Computed values

[GGA-PBE] monoclinic MgGeO3 (C2/m, #12), constrained to the MgSiO3 lattice: calculated band gap = 3.17 eV [expt.: unstrained MgGeO3 (Pbca): optical gap 5.68 eV (polycrystal, 295 K, diffuse reflectance)]
[HSE06@PBE] wurtzite BeO (P63mc, #186), +1% [11-20] uniaxial strain: calculated band gap = 9.42 eV [expt.: unstrained BeO (P63mc): band gap 10.6 eV]
[PBE+D4] tetragonal ordered In0.5Ga0.5N (P-4m2, #115), -0.5% (001) biaxial strain: calculated band gap = 0.31 eV [expt.: In0.5Ga0.5N (alloy, wurtzite, P63mc): band gap 1.75 eV (film, 295 K, optical absorption)]
[PBE+D3(BJ)] Sb4S3Te3 (C2/m), -1.2% uniaxial strain along [001]: calculated band gap = 0.00 eV
[PBE+D3(BJ)] trigonal ordered MoS0.5Se1.5 (P-3m1, #164): calculated band gap = 0.42 eV
[GW (G0W0 from PBEsol)] cinnabar HgTe (P3121): calculated band gap = 1.08 eV [expt.: HgTe (phase not stated): band gap 0.0 eV (zero-gap material)]
[optB88-vdW] SnGeIn2Te5 (R3m), on the lattice of SnGeBi2Te5: calculated band gap = 0.00 eV
[LDA] SnSi7 (Cm) (remark: doubtful: the gap is so narrow that the bands may be crossed or inverted): calculated band gap = 0.13 eV
[GFN1-xTB (tight binding)] trigonal ordered W0.5Mo0.5SSe (P3m1, #156), -0.5% (0001) biaxial strain: calculated band gap = 1.17 eV [expt.: W0.5Mo0.5SSe (alloy, P63/mmc): optical gap 1.74 eV (nanostructure, UV-Vis absorbance)]
[HSE] PtPdTe4 (P21/c), -1.2% uniaxial strain along [001]: calculated band gap = 0.00 eV
[GGA-PBE] cubic Na2O (Pn-3m, #224), constrained to the Ag2O lattice: calculated band gap = 0.82 eV
[r2SCANh] cubic InRbCs2F6 (Fm-3m, #225), -4.5% [111] uniaxial strain: calculated band gap = 7.35 eV
[rev-vdW-DF2] tetragonal FeSe (P4/nmm, #129), -1% (001) biaxial strain (remark: doubtful): calculated band gap = 0.00 eV
[HSE03] Li5Cl4Br (I4/mmm), at 16 GPa: calculated band gap = 7.28 eV
[GLLB-SC] SnGe3Se8 (P-4): calculated band gap = 2.48 eV
[r²SCAN] Ga6AlN7 (C2/m), -0.5% biaxial strain in the (100) plane: calculated band gap = 1.55 eV
[GGA-PBE] triclinic ordered PbS0.75Te0.25 (P-1, #2): calculated band gap = 0.59 eV
[GGA-PBE] rhombohedral ordered Ga0.5Al0.5P0.5Sb0.5 (R3m, #160), (0001) biaxial strain, ε∥ = +2%, ε⊥ = 0: calculated band gap = 0.18 eV
[GLLB-SC] cubic ordered Si0.375Ge0.625 (P-43m, #215), -0.5% (001) biaxial strain: calculated band gap = 0.48 eV
[LDA] trigonal PbGeSi2O8 (P3m1, #156): calculated band gap = 0.86 eV
[GGA-PBE] Si7C4Ge3 (R3m): calculated band gap = 0.00 eV
[GGA-PBEsol] HfZrCSe (R3m), -1.2% biaxial strain in the (0001) plane: calculated band gap = 0.00 eV
[HSE06@PBE] rocksalt SrSe (Fm-3m, #225): calculated band gap = 3.17 eV [expt.: band gap 3.81 eV (NaCl type, single crystal, 2 K, indirect, X conduction band to Gamma valence band)]
[HSE] tetragonal NbPb2InO6 (P4/mmm, #123): calculated band gap = 2.07 eV